Calculated properties

cubic barium stannate (Pm-3m, no. 221), at 4 gigapascals by PBE -> average volume per atom 14 Å3/atom; vs lab value: BaSnO3 (Pm-3m) at ambient pressure: volume = 13.87 Å³/atom (diffraction)
Y2Sc3AlN6 (C2/m, no. 12), at 10 gigapascals by MACE-MPA-0 (machine-learned potential) -> average volume per atom 12 Å3/atom
SnGeO4 (P321, no. 150) by r2SCAN -> average volume per atom 20 Å3/atom
Pt3PdGe4 (Pm), -1% uniaxial strain along [010] by PET-OMAD-S (machine-learned potential) -> average volume per atom 16 Å3/atom
SbTaC2 (R3m, no. 160) by LDA -> average volume per atom 18 Å3/atom
Ge3Si (P3m1, no. 156) by PET-OMat-S (machine-learned potential) -> average volume per atom 23 Å3/atom
TiNbGeSi3 (C2, no. 5) by SevenNet-0 (machine-learned potential) -> average volume per atom 15 Å3/atom
Ag6AlSn (Pmm2, no. 25) by PBE -> average volume per atom 18 Å3/atom
InCu3O2 (R-3m, no. 166) by PBEsol -> average volume per atom 15 Å3/atom
W2MoN3 (R32, no. 155), R32-ordered, unlike-pair fraction 67% by MACE-MPA-0 (machine-learned potential) -> average volume per atom 10 Å3/atom
TaCoAl2 (I-4m2, no. 119) by MACE-MPA-0 (machine-learned potential) -> average volume per atom 15 Å3/atom
MgHf2O5 (Cmcm, no. 63), at 7.5 gigapascals by MACE-MPA-0 (machine-learned potential) -> average volume per atom 13 Å3/atom
Cu4OS (P-43m, no. 215), -1% uniaxial strain parallel to [111] by PET-OMAD-S+D3(BJ) (machine-learned potential) -> average volume per atom 15 Å3/atom
Pb2HgSe2Te (Immm, no. 71) by MACE-MPA-0 (machine-learned potential) -> average volume per atom 30 Å3/atom
TiTaSiGe (Pmmm, no. 47), -1% uniaxial strain parallel to [100] by PET-OMAD-S (machine-learned potential) -> average volume per atom 15 Å3/atom
MgCdZn2Se4 (Pm, no. 6), biaxially strained by +0.8% in the (001) plane by PET-MAD-S 1.6+D3(BJ) (machine-learned potential) -> average volume per atom 25 Å3/atom